DFT results

Q: What does MACE-MPA-0 (machine-learned potential) give for cubic perovskite BaFeO₃ (+1% (001) biaxial strain)?
A: The volume is 13.2 Å3/atom.
When unstrained BaFeO3 (R3m) is measured, the volume is 13.08 Å³/atom (293 K, diffraction).

Task: estimate the PBE result for cubic aluminum arsenide (+6.75% shear, axes [110] and [001]).
Answer: energy difference ΔE with respect to the unstrained lattice 17.38 meV per atom and shear component of the stress tensor 3.492 GPa

Q: What does PBEsol give for a sheet of AsSbS3?
A: The average in-plane Young's modulus of the sheet is 77.95 N/m.

Q: What does PBEsol give for tetragonal RbMg₂AsSe [I4̄m2, tetragonal] (-1% (001) biaxial strain)?
A: The energy difference ΔE with respect to the unstrained lattice is 1.462 meV per atom and the mean biaxial stress (tension positive) is -0.728 GPa.

Task: estimate the PET-OMat-S (machine-learned potential) result for hexagonal LaHg₂ [P6/mmm, hexagonal] (-2% (0001) biaxial strain).
Answer: energy difference ΔE with respect to the unstrained lattice 5.909 meV per atom and mean biaxial stress (tension positive) -1.740 GPa

Q: What does r²SCAN+rVV10 give for monoclinic TiMo₂NiSi₄ [Pm, monoclinic] (-3% strain along the [100] axis, no transverse cell relaxation)?
A: The density of states N(E) averaged over approximately EF ± 0.2 eV is 0.442 states/eV per atom.

Q: What does PBE give for monoclinic MgHg₃Sn₂Se₈ [C2, monoclinic] (at the lattice parameters of MgHg₃Ge₂Se₈)?
A: The mean nearest-neighbour distance is 2.598 angstrom and the ⟨dNN⟩ (Sn site, 4-fold coordination) is 2.571 angstrom.

Q: What does PET-MAD-S 1.6 (machine-learned potential) give for phenacite-type germanium nitride (+1% [0001] uniaxial strain)?
A: The volume is 12.4 Å3/atom.